At the r2SCAN level, orthorhombic Sn₂Si₂CGe₃ (space group Amm2, no. 38) (P = 2 GPa) shows a volume of 21.0 Å³ per atom.

At the r2SCAN level, hexagonal AgSrP (space group P6̄m2, no. 187) shows a volume of 23.6 Å³ per atom. In experiments on AgSrP (P63/mmc), the volume is 23.09 Å³/atom (diffraction).

At the r2SCAN level, cubic Pd₇Ca (space group Fm3̄m, no. 225) shows a volume of 15.8 Å³ per atom.

According to LDA+SOC, tetragonal WV₂ (space group I4/mmm, no. 139) has a volume of 13.5 Å³ per atom.

At the r2SCAN level, rhombohedral ordered Ga₀.₄Sc₀.₄Al₀.₂N (space group R3m, no. 160) shows a volume of 10.0 Å³ per atom.

According to LDA, monoclinic In₄Se₃S₂ (space group C2/m, no. 12) has a volume of 23.6 Å³ per atom.

At the r2SCAN level, monoclinic CuScSTe (space group C2/m, no. 12) shows a volume of 22.0 Å³ per atom.

According to HSE06, orthorhombic ordered In₀.₇₅Ga₀.₂₅P₀.₂₅Sb₀.₇₅ (space group Amm2, no. 38) has a volume of 31.2 Å³ per atom.

According to PET-OMat-S (machine-learned potential), tetragonal Al₂SbBi (space group P4̄m2, no. 115) has a volume of 31.8 Å³ per atom.

According to r2SCAN, tetragonal CdKAs (space group P4/nmm, no. 129) has a volume of 27.6 Å³ per atom.

At the r2SCAN level, tetragonal TiScP (space group P4/nmm, no. 129) shows a volume of 16.6 Å³ per atom.

At the r2SCAN+D3(BJ) level, orthorhombic TeSe₃O₈ (space group Ama2, no. 40) shows a volume of 15.0 Å³ per atom.

At the HSE06 level, tetragonal VTi₂Si₂ (space group P4/mbm, no. 127) (-0.5% uniaxial deformation along [110]) shows a volume of 14.2 Å³ per atom.

According to PBEsol, rhombohedral PdSrH₆ (space group R3̄m, no. 166) has a volume of 9.9 Å³ per atom.

According to r2SCAN, Ba2TiTaO6 (space group Fm-3m) has a volume of 13.3 Å³ per atom.

According to r2SCAN, hexagonal Sc₂CSe (space group P6₃/mmc, no. 194) has a volume of 16.4 Å³ per atom.

At the optPBE-vdW level, hexagonal YSH (space group P6₃/mmc, no. 194) shows a volume of 15.4 Å³ per atom.

According to r2SCAN, monoclinic MoNb₂O₈ (space group Cm, no. 8) has a volume of 14.0 Å³ per atom.

According to PBEsol, orthorhombic ordered AuSn₀.₅Ge₀.₅Te₂ (space group Fmm2, no. 42) has a volume of 31.2 Å³ per atom.

At the PBEsol level, alpha-Sn ((001) biaxial strain, ε = +2.4%) shows a volume of 35.6 Å³ per atom. In the lab, unstrained Sn (Fd-3m) shows a volume of 34.19 Å³/atom (diffraction).

At the PBEsol level, triclinic NbZrTa₈ (space group P1̄, no. 2) shows a volume of 18.0 Å³ per atom.

According to HSE06, tetragonal ordered Mg₀.₅Hg₀.₅Te (space group P4̄m2, no. 115) has a volume of 34.5 Å³ per atom.

According to r2SCAN+SOC, cubic Hf₃As₄ (space group I4̄3d, no. 220) has a volume of 19.0 Å³ per atom.

According to WC, cubic ZnAuZrMg (space group F4̄3m, no. 216) has a volume of 17.7 Å³ per atom.

According to PET-OMAD-S (machine-learned potential), In5Ga2Sb3As4 (space group R3m) has a volume of 29.3 Å³ per atom.

According to GFN1-xTB (tight binding), rock salt TiC (space group Fm3̄m, no. 225) (+0.75% uniaxial deformation along [001]) has a volume of 9.8 Å³ per atom. In experiments on unstrained TiC (Fm-3m), the volume is 10.13 Å³/atom (diffraction).

According to PBEsol, cubic ScMg₄Sr (space group F4̄3m, no. 216) (+2.4% uniaxial deformation along [110]) has a volume of 26.6 Å³ per atom.

According to r2SCAN+SOC, Y4GaPS2 (space group P2/m) has a volume of 22.8 Å³ per atom.

At the PBEsol level, Ca2ZnTe3 (space group P-3m1) shows a volume of 28.3 Å³ per atom.

According to PET-OMat-S (machine-learned potential), Y2Ni2Ga (space group Immm) (-0.75% biaxial strain in the (001) plane) has a volume of 18.5 Å³ per atom.

According to LDA, 1T-PtS2 (space group P-3m1) (-1.5% biaxial strain in the (10-10) plane) has a volume of 16.4 Å³ per atom. In the lab, unstrained PtS2 (P-3m1) shows a volume of 18.26 Å³/atom (diffraction).

According to r2SCAN, cubic IrZrSb (space group F4̄3m, no. 216) ((001) biaxial strain, ε = -1.2%) has a volume of 20.9 Å³ per atom.